{"formula": "Pb3MgSe4", "sg": "R-3m", "xc": "r2SCAN+rVV10", "heat of formation [eV/atom]": -0.83}
{"formula": "copper chromium hafnium sulfide (CuCrHfS4)", "sg": "Imma, #74", "case": "double counting: following, kelvin: 600", "xc": "r2SCAN+DMFT at 600 K, paramagnetic", "maximum single-axis long-lived local moment of the paramagnetic phase from DMFT [Bohr magnetons]": 3.04}
{"formula": "CaSnF6", "sg": "P-31c", "xc": "r2SCAN+rVV10", "magnetic moment per atom [μB/atom]": 0.00}
{"formula": "intermetallic Sc2MnAl3", "sg": "R-3m, #166", "xc": "DFT (r2SCAN)", "mean energy for a set of vacant lattice sites [eV]": 2.01}
{"formula": "Rb2Zn2ZrSeS4", "sg": "Cmcm, #63", "xc": "DFT (r2SCAN)", "magnetic moment per atom [μB/atom]": 0.00}
{"formula": "NiBe16Si16As32", "sg": "P1", "xc": "DFT (r2SCAN)", "volume per atom [Å³/atom]": 18.8}
{"formula": "magnesium cadmium arsenide (Mg2CdAs2)", "sg": "Pcca, #54", "case": "no spin", "xc": "DFT (r2SCAN)", "theoretical density [g/cm³]": 4.25, "E_coh [eV/atom]": 2.62}
{"formula": "orthorhombic NaTaO3", "sg": "Pnma, #62", "xc": "DFT (r2SCAN)", "volume per atom [Å³/atom]": 11.7, "experiment": "volume 11.74 Å³/atom (diffraction)"}
{"formula": "Hf5Si3B", "sg": "P63/mcm, #193", "xc": "DFT (r2SCAN)", "theoretical band gap [eV]": 0.00}
{"formula": "lanthanum zinc palladium oxide (La2ZnPdO6)", "sg": "P21/c, #14", "xc": "hybrid DFT (HSE06)", "theoretical band gap [eV]": 3.03}
{"formula": "ruthenium tin phosphide (Ru2SnP2)", "sg": "I4/mmm, #139", "xc": "r2SCAN+rVV10", "theoretical density [g/cm³]": 8.18, "energy relative to the most stable decomposition products [meV atom⁻¹]": 174, "E_coh [eV/atom]": 5.15, "DOS at the Fermi level [per eV per atom]": 0.37}
{"formula": "intermetallic LiZrCu4", "sg": "F-43m, #216", "xc": "DFT (r2SCAN)", "heat of formation [eV/atom]": -0.10}